Measurements on CaSiN2 (Pbca) find an optical gap of 4.16 eV (orthorhombic, powder, diffuse reflection spectrum). According to CAM-B3LYP, CaSiN2 in Pbca (on the r2SCAN structure) has a computed least direct gap of 7.85 eV. Measurements on ZrW2O8 (P213) find a band gap of 4.0 eV. At the LC-ωPBE level, ZrW₂O₈ in P2₁3 (geometry optimized with r2SCAN) shows a computed least direct gap of 10.82 eV. In experiments on PbCu2O2 (C2/c), the band gap is 1.7 eV (powder, optical measurement). At the r2SCAN0 level, PbCu₂O₂ in C2/c shows a computed least direct gap of 2.80 eV. At the r2SCANh level, RbBO₂ in R3̄c shows a computed least direct gap of 5.42 eV. At the r2SCAN0 level, Pb₇O₄(BO₃)Br₃ in C2/c (geometry optimized with r2SCAN) shows a computed least direct gap of 3.83 eV. At the G0W0 from r2SCAN level, vacancy-ordered double perovskite Cs₂SnBr₆ (geometry: r2SCAN-rVV10) shows a computed least direct gap of 3.66 eV. According to PBE+D3, Cu₃Mg(OH)₆Cl₂ in P3̄m1 has a computed least direct gap of 0.78 eV. According to r2SCANh, Na₂WO₄ in Fd3̄m has a computed least direct gap of 6.67 eV. According to r2SCAN+rVV10, BaMnO₃ in P6₃mc has a computed least direct gap of 2.76 eV. At the HSEsol level, RbBa₂P₅O₁₅ in Pc shows a computed least direct gap of 7.20 eV. According to r2SCAN0, BaEu₂ZnO₅ in Pnma has a computed least direct gap of 4.48 eV. According to GLLB-SC, double perovskite Ba₂ZnWO₆ (geometry optimized with r2SCAN) has a computed least direct gap of 5.29 eV. In the lab, Bi2Fe4O9 (Pbam) shows a smallest direct gap of 2.8 eV (film, optical). At the HSE06+D3 level, Bi2Fe4O9 in Pbam (remark: D3 may have made this false) shows a computed least direct gap of 3.59 eV. At the GGA-PBEsol level, B₂S₃-I shows a computed least direct gap of 2.25 eV. According to PBEsol-1/2, Cd₄As₂Br₃ in Pa3̄ (geometry: r2SCAN-rVV10) has a computed least direct gap of 1.45 eV. Measurements on SrFe12O19 (P63/mmc) find a smallest direct gap of 1.7 eV. According to HSE06+D3, strontium hexaferrite (SrFe₁₂O₁₉) (remark: D3 may have made this false) has a computed least direct gap of 3.04 eV. Experiment gives GdFeO3 (Pnma) a band gap of 2.18 eV (powder, UV-vis diffuse reflectance). According to PBE0, orthorhombic GdFeO₃ has a computed least direct gap of 4.40 eV. According to SCAN, MgAgAs-type ErPdSb (remark: 4f levels left out) has a computed least direct gap of 0.95 eV. As measured, NaOsO3 (Pnma) has a band gap of 0.1 eV (extrapolated to 0 K, by optical conductivity). According to PBE0, NaOsO3 in Pnma has a computed least direct gap of 2.55 eV. At the r2SCAN+rVV10 level, Pb₂Nb₂O₃(SeO₃)₄ in C2/c shows a computed least direct gap of 3.00 eV. At the G0W0 from r2SCAN+U level, MnGeAs2 in I-42d (on the r2SCAN structure) shows a computed least direct gap of 1.94 eV. According to DD-r2SCANH with spin-orbit coupling, red bronze KMo3O9 in C2/m (on the r2SCAN structure) has a computed least direct gap of 1.26 eV. According to HSEsol, TaCl₄ in C2/m has a computed least direct gap of 2.20 eV. At the LC-ωPBE level, Cs₂AgVS₄ in Fddd (geometry: r2SCAN-rVV10) shows a computed least direct gap of 7.42 eV.